First-principles data

HSE06 gives ordered MgSn<sub>0.5</sub>Ge<sub>0.5</sub>S<sub>3</sub> (R3, #146) a mean atomic volume of 19.9 Å³ per atom.

EAM (force field) predicts that Co4 Pt5 (I4/mmm, #139) has a mean atomic volume of 13.1 Å³ per atom.

r2SCAN gives Sc2AlF9 (P-3m1) (-2.4% biaxial strain in the (0001) plane) a ΔE vs. the undeformed cell of 6.376 meV atom⁻¹ and a mean in-plane stress σ<sub>∥</sub> (positive = tensile) of -2.922 GPa.

r2SCAN gives elpasolite-type Cs<sub>2</sub>NaAlF<sub>6</sub> ((001) biaxial strain, ε = -1%) a wavenumber of the lowest-lying optical phonon at the Brillouin zone centre (negative if imaginary) of 86.54 cm^-1.

PET-OMAD-S (machine-learned potential) gives B1 Fe1 (P-6m2, #187) ((11-20) biaxial strain, ε = +2.25%) a wavenumber of the lowest-lying optical phonon at the Brillouin zone centre (negative if imaginary) of 519.7 cm^-1.

HSE06 gives Ag1 Na2 O2 Rb1 (Pnnm, #58) a wavenumber of the lowest-lying optical phonon at the Brillouin zone centre (negative if imaginary) of 43.01 cm^-1.

PBEsol gives Au1 I4 Rb5 (I4/mmm, #139) ((001) biaxial strain, ε = +1%) (remark: without LO-TO splitting) a maximum zone-center phonon frequency (no LO-TO splitting) of 91 cm^-1.

r2SCAN+rVV10 gives Cu2Sb-type MnAlGe (P4/nmm, #129) ((110) biaxial strain, ε = -2%) a density of states within about 0.2 eV of the Fermi energy of 0.313 states/eV per atom, a spin polarization around the Fermi energy of 41.58 %, a largest atomic spin magnetic moment of 2.462 μB, a ΔE vs. the undeformed cell of 11.82 meV atom⁻¹ and a mean in-plane stress σ<sub>∥</sub> (positive = tensile) of -6.634 GPa. In experiments on unstrained MnAlGe (P4/nmm), the ordered moment is 1.4 μB (powder, for Mn, neutron diffraction).

r2SCAN gives MgCN2 (Pnma) (at 6 GPa) a mean atomic volume of 9.9 Å³ per atom.

PBEsol predicts that ordered Al<sub>0.5</sub>Ga<sub>0.5</sub>As<sub>0.5</sub>Sb<sub>0.5</sub> (R3m, #160) has a mean atomic volume of 26.0 Å³ per atom.

HSE06 gives Cl3 Cr1 (R-3c, #167) a calculated band gap of 2.94 eV. When Cl3 Cr1 (monoclinic layered, C2/m) is measured, the optical gap is 3.1 eV (optical transmission).

SevenNet-0 (machine-learned potential) gives Al1 H6 Na1 Rb2 (Fm-3m, #225) a Hill shear modulus of 13.11 GPa, a Young's modulus (Voigt–Reuss–Hill average) of 33.06 GPa, a stiffness matrix element C11 of 36.34 GPa, a stiffness matrix element C12 of 16.34 GPa, a stiffness matrix element C44 of 15.72 GPa and a ν<sub>VRH</sub> of 0.261.

r2SCAN predicts that In1 Ti3 (I4/mmm, #139) has a basal-plane ρλ of 11.57 10⁻¹⁶ Ω m².

r2SCAN+rVV10 gives BaIrNiCu (R3m) (+0.8% biaxial strain in the (0001) plane) (remark: doubtful) an average band velocity magnitude at E<sub>F</sub> of 3.016 10⁵ m/s.

PBEsol predicts that LaGeN2F (Cmcm) (-2.4% uniaxial strain along [100]) has a wavenumber of the lowest-lying optical phonon at the Brillouin zone centre (negative if imaginary) of -36.59 cm^-1.

r2SCAN+SOC predicts that As1 Ge1 P1 Zn1 (I2<sub>1</sub>2<sub>1</sub>2<sub>1</sub>, #24) (remark: doubtful: it includes the strain energy of another functional's geometry) has a ΔE<sub>f</sub> of -0.25 eV/atom.

HSE06 gives As1 Ba1 F1 (Cmcm, #63) ((001) biaxial strain, ε = +2%) a ΔE vs. the undeformed cell of 5.789 meV atom⁻¹ and a mean in-plane stress σ<sub>∥</sub> (positive = tensile) of 1.806 GPa.

SOGGA gives ordered Sc<sub>0.4</sub>In<sub>0.4</sub>Al<sub>0.2</sub>N (R-3m, #166) an electron band mass of 0.43 mₑ.

rMS-RPBEl gives MgCuGaSe3 (Cm) an electron band mass of 0.12 mₑ.

r2SCAN predicts that Ba1 Te1 (P6<sub>3</sub>/mmc, #194) has a mass density of 5.024 g/cm3, an average nearest-neighbor distance of 3.530 Å, a unit-cell parameter a of 4.842 Å, a unit-cell edge length c of 8.625 Å and a ⟨d⟩ from the Te site to its 6 NNs of 3.530 Å. Measurements on Ba1 Te1 (phase not stated) find a density of 5.13 g/cm³ (cubic).

MGGAC predicts that Cu3Au-type VIr<sub>3</sub> has a density of states within about 0.2 eV of the Fermi energy of 0.447 states/eV per atom and an average band velocity magnitude at E<sub>F</sub> of 5.407 10⁵ m/s.

SOGGA predicts that ordered TaAs<sub>0.25</sub>P<sub>0.75</sub> (Cm, #8) has a ΔE<sub>f</sub> of -0.94 eV/atom.

HSE06 predicts that Cs1 H6 K2 N3 (Cm, #8) has a ΔE<sub>f</sub> of -0.33 eV/atom.

rVV10 gives Pt5S3Se5Te2 (P3m1) (at 8 GPa) a wavenumber of the lowest-lying optical phonon at the Brillouin zone centre (negative if imaginary) of 31.97 cm^-1.